Formula & Symmetry & Case & Method & Remark & Volume [Å³/atom] & measured \\
\hline
ordered Zr$_{0.75}$Hf$_{0.25}$O$_{2}$ & P-43m, cubic & - & r2SCAN & - & 11 & - \\
ZrTiSi2 & Pmn21 & -3% biaxial strain in the (001) plane & PET-OMAD-S (machine-learned potential) & - & 15 & - \\
TiWO$_{5}$ (titanium tungsten oxide) & Amm2, orthorhombic & - & LDA & - & 13 & - \\
Ti$_{2}$CTe$_{2}$ & I4/mmm, tetragonal & - & LDA & - & 21 & - \\
ordered Sn$_{0.125}$Ge$_{0.125}$Si$_{0.75}$ & R3m, rhombohedral & +2.4% biaxial strain parallel to (0001) & SevenNet-0 (machine-learned potential) & - & 23 & - \\
Ag4SeTe & Pc & at 0.5 GPa & PBEsol & - & 21 & - \\
Pt$_{6}$SnSi$_{2}$ (platinum tin silicide) & P-62m, hexagonal & - & PET-OMAD-S (machine-learned potential) & - & 15 & - \\
PbSnPBi & R3m, rhombohedral & - & PBE & - & 35 & - \\
PtTe2 & P-3m1 & - & r2SCAN & - & 26 & volume = 24.43 Å³/atom (diffraction) \\
Li$_{3}$Mn$_{4}$NiO$_{8}$ (lithium manganese nickel oxide) & C2/m, monoclinic & - & PBE+U & - & 10 & - \\
CaSnO$_{3}$ (calcium tin oxide) & R3m, rhombohedral & P = 16 GPa & rigid-ion Morse (force field) & doubtful & 12 & CaSnO3 (Pm-3m) at ambient pressure: volume = 10.97 Å³/atom (diffraction) \\
Mo & - & +2.4% axial strain in the [111] direction & LDA & - & 15 & unstrained Mo (Im-3m): volume = 15.58 Å³/atom (diffraction) \\
zinc-blende GaBi & - & -0.8% axial strain in the [001] direction & PET-OMat-S (machine-learned potential) & - & 34 & - \\
intermetallic MoRu$_{11}$ & R32, rhombohedral & +0.5% axial strain in the [1-100] direction & PBE & - & 14 & - \\
Ba2HfPbO6 & P4/mmm & - & PBEsol & - & 15 & - \\
In$_{5}$AlPSb$_{5}$ & Cm, monoclinic & -1% axial strain in the [100] direction & MACE-MPA-0 (machine-learned potential) & - & 33 & - \\
CdAs2O6 & P-31m & +3% biaxial strain in the (0001) plane & PBEsol & - & 12 & unstrained CdAs2O6 (P-31m): volume = 10.91 Å³/atom (293 K, diffraction) \\
ScCu$_{2}$InO$_{4}$ (scandium copper indium oxide) & C2/m, monoclinic & -1.5% biaxial strain parallel to (001) & PBEsol & - & 13 & - \\
příbramite (CuSbSe2) & Pnma & - & r2SCAN & - & 24 & - \\
hexagonal close-packed Nb & - & - & r2SCAN & - & 19 & Nb (Im-3m): volume = 18.56 Å³/atom (diffraction) \\
BiF3 & Fm-3m & - & revPBE+D3 & - & 12 & volume = 12.10 Å³/atom (295 K, diffraction) \\
ordered InSe$_{0.5}$S$_{0.5}$ & R3m, rhombohedral & - & PBE+D3 & - & 28 & - \\
In2Al2N3P & Pmm2 & +1.5% biaxial strain in the (001) plane & PBEsol & - & 15 & - \\
ordered AlP$_{0.5}$As$_{0.5}$ & R3m, rhombohedral & - & r2SCAN & - & 22 & - \\